First-principles data

intermetallic NaMoNi4Cu2 [I-4m2] by r²SCAN → density 6.83 g/cm³, energy above competing phases 102 meV/atom, cohesive energy 4.06 eV/atom, states at Fermi level 0.68 per eV per atom
BaTa2O11P2 [R-3m] by r²SCAN → net moment 0.00 μB/atom
Mg4BiSe2I [I-4], Li-on-Mg substitution by the study of a defect (r2SCAN, against HSE06's band edges) → defect's formation energy in mid-gap, under the growth that favours it 1.00 eV
ScMnSi (scandium manganese silicide) [P-62m] by SCAN → density 4.36 g/cm³, states at Fermi level 0.58 per eV per atom; vs measured: density = 4.44 g/cm³ (Fe2P type, X-ray density, X-ray diffraction)
Th3P4-type trizirconium tetranitride, He interstitial by r²SCAN → binding energy of one added He atom -1.33 eV, volume that one added He atom takes up 34.7 Å³, change of the cell's net moment with one He atom added 0.00 μB
sodium hafnate (131) [C2/m] by r²SCAN → surface energy 0.87 J/m2
Sn5InBeMg2Cu11Te20 [I-4], H interstitial by r2SCAN+rVV10 → binding energy of one added H atom -1.02 eV, volume that one added H atom takes up 16.0 Å³, change of the cell's net moment with one H atom added 0.00 μB
intermetallic Nb3WIr2Pt6 [Pmm2] by GGA-PBEsol → volume 15.2 Å³/atom
Ga3Te2Se [Cm] by HSE06 → calculated least direct gap 1.34 eV; vs measured: Ga3Te2Se (alloy, C2/m): band gap = 1.78 eV (nanostructure, room-temperature photoluminescence)
perovskite BiSrO3 by the study of doping limits (r2SCAN, against HSE06's band edges) → n-type doping limit below the conduction-band bottom 0.55 eV, p-type doping limit above the valence-band top 0.21 eV
CaMnB2O6 [R-3], neutral vacant O site, oxygen-rich environment by r2SCAN+rVV10 → defect formation energy 3.64 eV
Al2Si2O7 (110) [C2/c] by r²SCAN → ionization energy 8.33 eV
Li2VF6 (lithium vanadium fluoride) [P2/m], (101) slab by r²SCAN → semilocal ionisation energy 7.03 eV, semilocal electron affinity 6.56 eV
Al6Mg9Na8SiP16 [P1] by HSEsol → calculated band gap 2.31 eV
HfGeSe4 [P21/c] by r2SCAN+rVV10 → density 6.00 g/cm³, energy above competing phases 89 meV/atom, cohesive energy 4.43 eV/atom
CaTcSiO5 [C2/c] by r²SCAN → volume 11.9 Å³/atom
K5SnO3 (potassium tin oxide) [C2/m] by r2SCAN+rVV10 → density 2.47 g/cm³, energy above competing phases 16 meV/atom, cohesive energy 3.19 eV/atom, states at Fermi level 0.12 per eV per atom
Hf3Ir2ZnSb4 (hafnium iridium zinc antimonide) [I-42d] by r²SCAN → energy of formation -0.49 eV/atom
La3BiO3 (lanthanum bismuth oxide) [C2/m] by HSE06 with spin-orbit coupling → excess of the least direct gap over the band gap by HSE06 with spin-orbit coupling 0.27 eV, narrowing of HSE06's band gap by spin-orbit coupling 0.18 eV
La2Cu2Ti3O10 [Cmce], (100) surface by r²SCAN → surface energy 0.71 J/m2
Li2Mg3SnP4 (lithium magnesium tin phosphide) [I-42m] by r²SCAN → density 2.62 g/cm³, energy above competing phases 80 meV/atom, cohesive energy 3.14 eV/atom
CdAg2Si2P4 [I-4] by HSE06 → calculated band gap 1.31 eV
TbS3H3 [P63/m] by HSE06 → density 3.84 g/cm³, energy above competing phases 23 meV/atom
Ir7Si17 [Fm-3m] by r²SCAN → bulk modulus 178 GPa
Ti5HgB8 (titanium mercury boride) [P-6m2] by r²SCAN → net moment 0.00 μB/atom
Al3Ti8N7 [R-3m] by r²SCAN → shear modulus 165 GPa, Young's modulus 395 GPa
Be4MgSe3S2 [Cmc21] by r2SCAN+rVV10 → volume 17.5 Å³/atom
intermetallic ZrZnPb (10-10) [P63/mmc] by r²SCAN → surface energy 0.60 J/m2
Al4Ba5Ge2O7 [P-31c] by r²SCAN → volume 21.7 Å³/atom
lanthanum oxide nitrate [P-62m] by HSE06 → calculated band gap 3.37 eV
TaPt5Si (tantalum platinum silicide) [P4/mmm] by r²SCAN → density 18.10 g/cm³, cohesive energy 6.57 eV/atom, states at Fermi level 0.61 per eV per atom
Heusler InTiCu2 (111) by r²SCAN → surface energy 1.65 J/m2